Computed values

crystal, symmetry, case, method, theoretical Eg (direct) [eV], experiment
α-SnS, Pnma, -, HSEsol, 1.32, "smallest direct gap = 1.3 eV (orthorhombic, bulk)"
BGO (Bi4Ge3O12), -, -, B3LYP, 5.30, "band gap = 4.1 eV (eulytite, 298 K, approximate value)"
YbCl2, Pbca, -, r2SCAN, 1.34, -
demicheleite-(I) (BiSI), -, on the r2SCAN+rVV10 structure, QSGW with the vertex, 2.79, smallest direct gap = 1.63 eV (room-temperature photoluminescence peak)
LiGaS2, Pna21, on the r2SCAN structure, G0W0 from r²SCAN, 4.92, band gap = 4.15 eV
lorándite TlAsS2, -, -, optB88-vdW, 1.57, band gap = 1.8 eV (lorandite)
gillespite (BaFeSi4O10), -, -, r²SCAN0, 5.32, -
Rb2In2(Te4O10)(TeO3)2, P-1, -, LAK, 3.69, -
zinc-blende CuCl, F-43m, -, HSE06+D3, 2.42, band gap = 3.4 eV (4 K)
Mg3Al2Si3O12, Ia-3d, -, r²SCAN+D4, 6.17, "band gap = 8.7 eV (pyrope, 300 K, normal-incidence specular reflectance)"
Rb3Ta2AsS11, Cc, on the r2SCAN+rVV10 structure, HSE06, 2.85, "optical gap = 2.21 eV (powder, electronic absorption spectroscopy)"
CuNb3O8, P21/c, on the r2SCAN structure, DD-r²SCANH with spin-orbit coupling, 1.64, "smallest direct gap = 1.45 eV (powder, optical absorption edge)"